Computed values

- NiAs-type AlAs (P63/mmc), +2% uniaxial strain along [0001], other dimensions held: r²SCAN (remark: without LO-TO splitting) top optical phonon 386 cm⁻¹ [lab value: unstrained AlAs (zinc blende, F-43m): highest zone-centre phonon = 363 cm⁻¹ (Raman)]
- silver fluoride (AgF) (P63/mmc), +2.4% biaxial strain in the (0001) plane, other dimensions held: r²SCAN (remark: without LO-TO splitting) top optical phonon 318 cm⁻¹
- CuGaI4 (I-4): HSE (remark: without LO-TO splitting) top optical phonon 216 cm⁻¹
- indium aluminum nitride (InAl2N3) (P3m1), at 4.5 GPa: r²SCAN (remark: without LO-TO splitting) top optical phonon 828 cm⁻¹
- TlPF6 (R-3m), +0.8% biaxial strain in the (0001) plane: GGA-PBEsol (remark: without LO-TO splitting) top optical phonon 781 cm⁻¹
- Ca4La2AlInO2 (I4/mmm): HISS (remark: without LO-TO splitting) top optical phonon 333 cm⁻¹
- tantalum selenide (Ta2Se) (P4/nmm): rVV10 (remark: without LO-TO splitting) top optical phonon 203 cm⁻¹
- gamma-TeO2 (P212121), +3% shear strain between [010] and [001]: GGA-PBEsol (remark: without LO-TO splitting) top optical phonon 777 cm⁻¹ [lab value: TeO2 (P41212): highest zone-centre phonon = 786 cm⁻¹ (at 85 K, by Raman scattering, on a single crystal)]
- BeHgS2 (Cm), -0.75% biaxial strain in the (001) plane: GGA-PBEsol (remark: without LO-TO splitting) top optical phonon 562 cm⁻¹
- calcium cadmium selenide (CaCdSe2) (R-3m): PET-OMat-S+D3(BJ) (machine-learned potential) (remark: without LO-TO splitting) top optical phonon 207 cm⁻¹
- strontium cobalt phosphide (SrCo2P2) (P3221), on the lattice of SrIr2P2: GGA-PBEsol (remark: without LO-TO splitting) top optical phonon 343 cm⁻¹
- Ti2S2SeTe (P3m1), on the lattice of Zr2S2SeTe: r²SCAN+rVV10 (remark: without LO-TO splitting) top optical phonon 295 cm⁻¹
- LaBiO2Cl2 (P4mm): PET-OMAD-S (machine-learned potential) (remark: without LO-TO splitting) top optical phonon 460 cm⁻¹
- InGaTlSb3 (Cc): GGA-PBEsol (remark: without LO-TO splitting) top optical phonon 202 cm⁻¹
- intermetallic VAu5 (P4/mmm): HSE (remark: not the ground state; doubtful; without LO-TO splitting) top optical phonon 239 cm⁻¹
- intermetallic RhAg4 (I4/m): GGA-PBEsol (remark: without LO-TO splitting) top optical phonon 181 cm⁻¹
- magnesium zirconium nitride (MgZr3N) (Pmmm), -1.2% biaxial strain in the (100) plane: HSE (remark: without LO-TO splitting) top optical phonon 611 cm⁻¹
- intermetallic LaPtCu4 (P-6m2): HSE (remark: without LO-TO splitting) top optical phonon 223 cm⁻¹
- PtAgCu2 (P4mm): MACE-MPA-0 (machine-learned potential) (remark: without LO-TO splitting) top optical phonon 211 cm⁻¹
- cesium osmium fluoride (CsOsF6) (R-3), +3% uniaxial strain along [1-100], other dimensions held: HSE (remark: without LO-TO splitting) top optical phonon 691 cm⁻¹
- palladium tin telluride (PdSnTe2) (R-3m): WC (remark: without LO-TO splitting) top optical phonon 141 cm⁻¹
- intermetallic AgZrZn2 (P4/mmm): r²SCAN (remark: without LO-TO splitting) top optical phonon 194 cm⁻¹
- Fe2SnGe (P4/mmm): r²SCAN (remark: without LO-TO splitting) top optical phonon 295 cm⁻¹
- SrCaNi2Zn (Imm2): PET-OMat-S (machine-learned potential) (remark: without LO-TO splitting) top optical phonon 204 cm⁻¹